compound & symmetry & case & observed & functional & remark & V/N [A^3/atom] \\
\hline
Mn$_{2}$B$_{3}$ & P6$_{3}$/mmc, hexagonal & - & - & PBEsol & - & 7.9 \\
VCrN & P-31m & - & - & PBEsol & - & 9.7 \\
NbWRuCu$_{5}$ & Pmm2, orthorhombic & - & - & r2SCAN & - & 13.3 \\
CuAgSbO3 & Pc & at 2.5 GPa & - & r2SCAN+D3(BJ) & - & 12.7 \\
W$_{2}$Si & P-31m, trigonal & -1% (0001) biaxial strain & - & PBEsol & - & 17.4 \\
Cu$_{4}$Sb$_{4}$Se$_{3}$STe$_{4}$ & Pm, monoclinic & -2% (001) biaxial strain & - & MACE-MPA-0+D3(BJ) (machine-learned potential) & - & 24.0 \\
LuVPO & Pmma & +1% biaxial strain in the (100) plane & - & HSEsol & - & 16.9 \\
chalcopyrite CdGeAs2 & I-42d & at 0.5 GPa & - & HSE06 & - & 25.1 \\
MgCd2Zn2O5 & P1 & -2% biaxial strain in the (001) plane & - & SevenNet-0 (machine-learned potential) & - & 13.9 \\
C4H8I4Sn & P-421c & - & volume = 19.25 Å³/atom (298 K, diffraction) & rVV10 & - & 18.4 \\
WInO$_{4}$ & P-3m1, trigonal & -1% (10-10) biaxial strain & - & PBEsol & - & 17.9 \\
YFeCo & Imma & - & - & PBEsol & - & 15.0 \\
NiPdZn$_{10}$ & Imm2, orthorhombic & +2.25% strain applied along the [010] axis & - & HSE06 & - & 14.1 \\
Cs2NaZnF6 & Fm-3m & -1% biaxial strain in the (111) plane & - & HSE06 & - & 16.8 \\
In2GaAs3 & C2/m & +1% biaxial strain in the (001) plane & - & SevenNet-0 (machine-learned potential) & doubtful: this method may have relaxed the cell to another structure than the given one & 23.6 \\
Zr$_{2}$S & P6$_{3}$/mmc, hexagonal & - & - & r2SCAN & - & 20.4 \\
LaFe$_{2}$Zn$_{2}$C & P4/mmm, tetragonal & - & - & r2SCAN+rVV10 & - & 15.0 \\
β-nickel monoaluminide & - & - & volume = 11.96 Å³/atom (diffraction) & HSE06 & - & 11.7 \\
Tl2MnSiS4 & I-42m & - & - & HSE06 & - & 24.5 \\
CsNa$_{2}$BiSe$_{4}$ & I-42m, tetragonal & - & - & PBEsol & - & 33.7 \\
ordered ScP$_{0.8}$Sb$_{0.2}$ & R-3m, rhombohedral & - & - & SevenNet-l3i5 (machine-learned potential) & - & 19.9 \\
ordered Hf$_{0.5}$Zr$_{0.5}$Mg$_{2}$ & Immm, orthorhombic & - & - & PBEsol & - & 21.4 \\
Fe$_{3}$Co$_{3}$Pd$_{2}$ & P4mm, tetragonal & at p = 9 GPa & - & PBEsol & - & 11.5 \\
VW2Pd12 & I4/m & - & - & SevenNet-0 (machine-learned potential) & - & 15.2 \\